Benchmark for C5H3BrO2 (P21/c)

Volume: experiment: 12.53 Å³/atom (173 K, diffraction) | calculated: r²SCAN+rVV10 11.77 Å³/atom